{"compound": "Ba2ZrTiO6", "space_group": "P4/mmm", "method": "PBE", "formation energy from the elements [eV/atom]": -3.2}
{"compound": "magnesium metaniobate (MgNb2O6)", "space_group": "P42/mnm", "system": "under biaxial strain of -1.5% in the (001) plane", "method": "MACE-MPA-0 (machine-learned potential)", "energy relative to the unstrained structure [meV per atom]": 4.744, "average of the two in-plane principal stresses (tension taken as positive) [GPa]": -4.308}
{"compound": "ScRe5Sn2C2", "space_group": "I4/mmm", "system": "on the lattice of ScMn5Sn2C2", "method": "PBE", "remark": "doubtful", "DOS near E_F (about ±0.2 eV) [states/eV per atom]": 0.750}
{"compound": "BaNiS2", "space_group": "P4/nmm", "system": "+1% uniaxial strain along [001]", "method": "WC", "volume per atom [Å³/atom]": 21, "lab value": "unstrained BaNiS2 (P4/nmm): volume = 21.82 Å³/atom (diffraction)"}